Computed values

CsScGeBr₆ [P312] | r2SCAN meta-GGA | lowest zone-center optical phonon frequency (negative if imaginary): 21.42 cm⁻¹ | ⟨ε∞⟩: 3.357 | orientationally averaged refractive index in the long-wavelength limit: 1.832 | birefringence (ne − no): -0.269
rock-salt SrO, +2.25% uniaxial strain along [001], other dimensions held | r2SCAN meta-GGA | theoretical band gap Eg: 3.71 eV; vs experiment: unstrained SrO (Fm-3m): band gap 5.77 eV
HfTaZn [Fmmm] | GGA-PBEsol | B0: 155 GPa
AgTlGeH₆ [P312] | SevenNet-l3i5 (machine-learned potential) | lowest zone-center optical phonon frequency (negative if imaginary): -96.55 cm⁻¹
BeZn₃S₄ [I-42m] | GGA-PBEsol | B0: 83 GPa
CsRb2Mg3H9 [R3m] | r2SCAN meta-GGA | low-frequency dielectric constant: 7.8
Cu₂HgPbS₂Se₂ [Fmm2] | LAK (remark: doubtful: it includes the strain energy of another functional's geometry) | heat of formation: -0.26 eV per atom
In₂Ga₃P₃As₂ [R3m], +1.5% biaxial strain in the (11-20) plane | r2SCAN meta-GGA | theoretical band gap Eg: 0.33 eV
cubic perovskite CsMgCl₃ [Pm-3m] | BLYP | mh* (harmonic average over directions): 1.502 m₀ | GH: 16.28 GPa | VRH-averaged elastic modulus E: 40.90 GPa | elastic stiffness coefficient c11: 44.51 GPa | elastic stiffness coefficient c12: 19.76 GPa
Ag₅AlF₈ [C2/m] | DFT-LDA | effective mass of electrons: 0.52 m₀
BaAu₂B₂ [I4/mmm] | MACE-MPA-0 (machine-learned potential) | lowest zone-center optical phonon frequency (negative if imaginary): 10.56 cm⁻¹
Sn2TaSb3O12 [P1] | GGA-PBEsol | heat of formation: -1.68 eV per atom
HfTiRu₂ [Fm-3m], +1.2% biaxial strain in the (001) plane | SevenNet-0 (machine-learned potential) | atomic volume: 16.1 Å^3/atom
ilmenite-type MgGeO3 [R-3] | HSE06 hybrid DFT | theoretical band gap Eg: 5.94 eV; vs experiment: MgGeO3 (Pbca): optical gap 5.68 eV (polycrystal, 295 K, diffuse reflectance)
Mg₂AlGa₃O₈ [R-3m] | r2SCAN meta-GGA | lowest zone-center optical phonon frequency (negative if imaginary): 139.0 cm⁻¹
MgB₂SiO₆ [R-3] | HSE06 hybrid DFT | D_calc: 3.448 g/cm³ | mean nearest-neighbour distance: 1.489 Å | a: 4.480 Å | cell parameter along the c axis: 14.13 Å | average distance from the Mg site to its 6 nearest neighbors: 2.127 Å
HfCuSi2 [P4/nmm], +1.2% biaxial strain in the (001) plane | HSE06 hybrid DFT | lowest zone-center optical phonon frequency (negative if imaginary): 106.0 cm⁻¹
Ag4CaBi2 [R-3m] | GGA-PBEsol | lowest zone-center optical phonon frequency (negative if imaginary): 37.78 cm⁻¹
CrPd2Zn [Fmmm] | MACE-MPA-0 (machine-learned potential) | B0: 146 GPa
Zr₆Ni₂ON [C2/m] | r2SCAN meta-GGA | average DOS within approximately ±0.4 eV of the Fermi level: 0.591 states/eV per atom | highest zone-center phonon frequency of the computed cell: 494.7 cm⁻¹ | mixing energy relative to Zr₃NiO and Zr₃NiN in the Cmcm structure: -5.959 meV per atom
Hf₃B₄ [Immm] | r2SCAN meta-GGA (remark: without LO-TO splitting) | top zone-centre optical mode: 732 cm⁻¹
Na₂CaPbBr₆ [R3] | PET-OMAD-S (machine-learned potential) | B0: 21 GPa
ScTe [P6₃/mmc] | r2SCAN+SOC | atomic volume: 25.4 Å^3/atom; vs experiment: volume 24.71 Å³/atom (293 K, diffraction)
C15 ZrCo₂ [Fd-3m] | r2SCAN meta-GGA | average DOS within approximately ±0.2 eV of the Fermi level: 1.217 states/eV per atom